DFT results

With HSE06@PBE, we obtain for monoclinic O$_5$SnW [Pm, No. 6] a calculated smallest direct gap of 2.909 eV. Calculations on trigonal As$_3$GaIn$_2$ [P3m1, No. 156] (on the lattice of In2GaP3) with PBEsol+D3 yield a calculated smallest direct gap of 0.172 eV. Calculations on GeSi3C4 [P3m1] with DFT (LDA) yield a calculated smallest direct gap of 3.253 eV. Calculations on CsLiZnF4 [P4/mmm] (at 8 GPa) with HSE06@PBE yield a calculated smallest direct gap of 7.937 eV. Calculations on tetragonal Bi$_2$O$_8$SbV [I$\bar{4}$, No. 82] with HSEsol yield a calculated smallest direct gap of 3.531 eV. Calculations on Ge2ZrHfO6 [P4/mmm] with DFT-PBE yield a calculated smallest direct gap of 1.423 eV. With MS2, we obtain for trigonal ordered GaTe$_{0.25}$Se$_{0.75}$ [P3m1, No. 156] (-1.5% uniaxial strain along [1-100]) a calculated smallest direct gap of 0.771 eV. With optB88-vdW, we obtain for rhombohedral B$_4$GaN$_5$ [R3m, No. 160] a calculated smallest direct gap of 2.708 eV. Calculations on LaAlO3 [P3m1] with r2SCANh yield a calculated smallest direct gap of 4.112 eV. In experiments on LaAlO3 (perovskite, R-3c), the band gap is 5.6 eV. With HSE06@PBE, we obtain for a 2D slab of ordered Sn$_{0.5}$Si$_{0.5}$SSe (+1.2% biaxial strain in its plane) a calculated smallest direct gap of 1.357 eV. Calculations on cubic ordered AlP$_{0.25}$As$_{0.75}$ [P$\bar{4}$3m, No. 215] (-1% uniaxial strain along [001]) with DFT-PBEsol yield a calculated smallest direct gap of 1.153 eV. With WC, we obtain for tetragonal ordered Hf$_{0.75}$Zr$_{0.25}$O$_2$ [P$\bar{4}$2m, No. 111] (-2.25% biaxial strain in the (001) plane) a calculated smallest direct gap of 4.560 eV. With DFT-PBEsol, we obtain for GaAlN2 [R3m] a calculated smallest direct gap of 2.668 eV. With HSE06@PBE, we obtain for monoclinic GeN$_2$OSi [P2$_1$, No. 4] (+2% uniaxial strain along [010]) a calculated smallest direct gap of 5.148 eV. Calculations on monoclinic LuO$_7$ScSi$_2$ [C2, No. 5] (-0.75% uniaxial strain along [100]) with DFT-PBE yield a calculated smallest direct gap of 4.785 eV. Calculations on rhombohedral C$_5$Si$_3$Ti$_2$ [R3m, No. 160] with DFT-PBE yield a calculated smallest direct gap of 0.778 eV. Calculations on trigonal ordered WS$_{1.75}$Se$_{0.25}$ [P3m1, No. 156] (+2.4% biaxial strain in the (0001) plane) with DFT-PBE yield a calculated smallest direct gap of 1.032 eV. With DFT-PBE, we obtain for defect chalcopyrite Ga$_2$HgS$_4$ (+2% uniaxial strain along [001]) a calculated smallest direct gap of 1.562 eV. Experimentally, unstrained Ga2HgS4 (thiogallate, I-4) has a smallest direct gap of 2.84 eV (300 K, optical). With DFT-PBE, we obtain for a 2D slab of ordered Hf$_{0.5}$Zr$_{0.5}$S$_2$ a calculated smallest direct gap of 1.259 eV. Calculations on monoclinic NbS$_5$Ta [P2$_1$/m, No. 11] with DFT (r2SCAN) yield a calculated smallest direct gap of 1.235 eV. With GLLB-SC, we obtain for monoclinic ordered Ga$_{0.5}$Al$_{1.5}$O$_3$ [Cm, No. 8] a calculated smallest direct gap of 6.987 eV. In the lab, Ga0.5Al1.5O3 (alloy, R-3c) shows a band gap of 7.88 eV (film, XPS energy-loss onset). Calculations on trigonal ordered SnS$_{0.5}$Se$_{1.5}$ [P3m1, No. 156] (-0.75% biaxial strain in the (0001) plane) with PBE+D3(BJ) yield a calculated smallest direct gap of 0.899 eV. Calculations on cubic double perovskite CdO$_6$Sr$_2$W [Fm$\bar{3}$m, No. 225] with PBE0@PBE yield a calculated smallest direct gap of 5.587 eV. Calculations on tetragonal ordered Zr$_{0.5}$Hf$_{0.5}$O$_2$ [P$\bar{4}$m2, No. 115] with HSE06@PBE yield a calculated smallest direct gap of 6.347 eV.